{"formula": "Hf2Pd", "sg": "I4/mmm", "xc": "DFT (r2SCAN)", "density of states within about 0.2 eV of the Fermi energy [states/eV per atom]": 0.601, "average vF [10⁵ m/s]": 4.898}
{"formula": "ordered Zr0.5Ti0.5Si", "sg": "Amm2", "xc": "DFT (r2SCAN)", "room-temperature resistivity [micro-ohm cm]": 16}
{"formula": "MnFeZn4", "sg": "P4/mmm", "xc": "hybrid DFT (HSE06)", "remark": "without LO-TO splitting", "highest phonon wavenumber at q = 0 (without LO–TO splitting) [1/cm]": 220}
{"formula": "RhPt", "sg": "Pm-3m", "xc": "TM", "volume per atom [Å³/atom]": 15}
{"formula": "Mg2Cu3Zn3", "sg": "Amm2", "xc": "PET-MAD-S 1.6 (machine-learned potential)", "wavenumber of the lowest-lying optical phonon at the Brillouin zone centre (negative if imaginary) [1/cm]": 66.23}
{"formula": "B4N2PAs", "sg": "P3m1", "case": "+2.25% shear strain between [11-20] and [0001]", "xc": "DFT (LDA)", "density of states within about 0.2 eV of the Fermi energy [states/eV per atom]": 0.063}
{"formula": "CsSnP", "sg": "R3m", "xc": "DFT (r2SCAN)", "calculated energy band gap [eV]": 0.8}
{"formula": "CsF2", "sg": "I4/mmm", "xc": "hybrid DFT (HSE06)", "density of states within about 0.2 eV of the Fermi energy [states/eV per atom]": 0.401, "average vF [10⁵ m/s]": 5.765}
{"formula": "PtCuAl", "sg": "Imm2", "xc": "PET-OMat-S (machine-learned potential)", "wavenumber of the lowest-lying optical phonon at the Brillouin zone centre (negative if imaginary) [1/cm]": 119.6}
{"formula": "zincblende MgTe", "xc": "DFT (r2SCAN)", "volume per atom [Å³/atom]": 34, "measured": "MgTe (P63mc): volume = 32.42 Å³/atom (diffraction)"}
{"formula": "VNi2Si2", "sg": "I4/mmm", "xc": "rev-vdW-DF2+SOC", "calculated energy band gap [eV]": 0.0}
{"formula": "In3GaAl2P2As4", "sg": "P1", "xc": "DFT-PBEsol", "bulk modulus [GPa]": 67}
{"formula": "InGa2Zn", "sg": "R-3m", "xc": "DFT-PBEsol", "remark": "without LO-TO splitting", "highest phonon wavenumber at q = 0 (without LO–TO splitting) [1/cm]": 199}
{"formula": "ZrNbIn", "sg": "I4mm", "xc": "hybrid DFT (HSE06)", "calculated energy band gap [eV]": 0.0}
{"formula": "RbSnP", "sg": "P3m1", "xc": "PBEsol+SOC", "harmonic average of the effective mass of holes over crystal directions [m_e]": 0.354}
{"formula": "Cu3Au-type MnNi3", "case": "+0.8% biaxial strain in the (001) plane", "xc": "MACE-MPA-0 (machine-learned potential)", "remark": "without LO-TO splitting", "highest phonon wavenumber at q = 0 (without LO–TO splitting) [1/cm]": 263}
{"formula": "RbNaIn2Br4", "sg": "P2/m", "case": "on the lattice of KNaIn2Br4", "xc": "DD-PBE0", "calculated energy band gap [eV]": 3.7}
{"formula": "Ru5Ge", "sg": "P2/m", "case": "-1% uniaxial strain along [010]", "xc": "hybrid DFT (HSE06)", "volume per atom [Å³/atom]": 14}
{"formula": "ordered Bi2Se0.5Te2.5", "sg": "R-3m", "case": "+0.8% uniaxial strain along [1-100]", "xc": "rVV10", "remark": "without LO-TO splitting", "highest phonon wavenumber at q = 0 (without LO–TO splitting) [1/cm]": 138}
{"formula": "FeIr2Rh", "sg": "I-4m2", "xc": "mBEEF", "formation energy [eV per atom]": -0.1}
{"formula": "In4Ga3P2As5", "sg": "R3m", "xc": "DFT (r2SCAN)", "remark": "without LO-TO splitting", "highest phonon wavenumber at q = 0 (without LO–TO splitting) [1/cm]": 335}
{"formula": "Ta", "sg": "Im-3m", "case": "-1.5% biaxial strain in the (111) plane", "xc": "DFT-PBEsol", "room-temperature resistivity [micro-ohm cm]": 13, "measured": "unstrained Ta (Im-3m): resistivity = 13.4 μΩ cm (293 K)"}
{"formula": "Rb3YCl6", "sg": "R-3", "xc": "hybrid DFT (HSE06)", "volume per atom [Å³/atom]": 36}
{"formula": "ZrTi2AgN", "sg": "P4/mmm", "xc": "PET-OMAD-S (machine-learned potential)", "elastic tensor component C44 [GPa]": 63.32, "Poisson's ratio (Voigt–Reuss–Hill average)": 0.296, "longitudinal acoustic velocity (polycrystalline average) [km s⁻¹]": 6.143, "isotropic aggregate VS [km s⁻¹]": 3.309, "Debye temperature from elastic wave velocities [K]": 446.7}
{"formula": "Ge5Si", "sg": "P3m1", "case": "+1.6% uniaxial strain along [0001]", "xc": "r2SCAN-L", "ΔE vs. the undeformed cell [meV/atom]": -0.004, "applied uniaxial stress (σ > 0 for tension) [GPa]": 2.066}
{"formula": "CuGaSe2", "sg": "P4_2/m", "xc": "hybrid DFT (HSE06)", "calculated energy band gap [eV]": 2.9, "measured": "CuGaSe2 (chalcopyrite, I-42d): band gap = 1.68 eV"}
{"formula": "CaNbOsGa", "sg": "F-43m", "xc": "DFT-PBEsol", "remark": "doubtful", "static dielectric constant κ": 59}
{"formula": "AuBeAs", "sg": "P63mc", "xc": "PET-MAD-S 1.6 (machine-learned potential)", "wavenumber of the lowest-lying optical phonon at the Brillouin zone centre (negative if imaginary) [1/cm]": 41.09}
{"formula": "Mg2Cd2HgSeTe4", "sg": "Cm", "case": "-3% biaxial strain in the (010) plane, other dimensions held", "xc": "PET-MAD-S 1.6+D3(BJ) (machine-learned potential)", "ΔE vs. the undeformed cell [meV/atom]": 17.65, "average in-plane normal stress (+ tensile, − compressive) [GPa]": -3.069}
{"formula": "1T-PdSe2", "case": "at 15 GPa", "xc": "HSE12s", "calculated energy band gap [eV]": 0.0, "measured": "PdSe2 (layered pentagonal, Pbca) at ambient pressure: band gap = 0.5 eV (optical transmission and reflection)"}
{"formula": "InSn", "sg": "P-6m2", "xc": "DFT-PBEsol", "volume per atom [Å³/atom]": 26}
{"formula": "LaRu2As2", "sg": "I4/mmm", "xc": "r2SCAN+rVV10", "density of states within about 0.2 eV of the Fermi energy [states/eV per atom]": 0.473}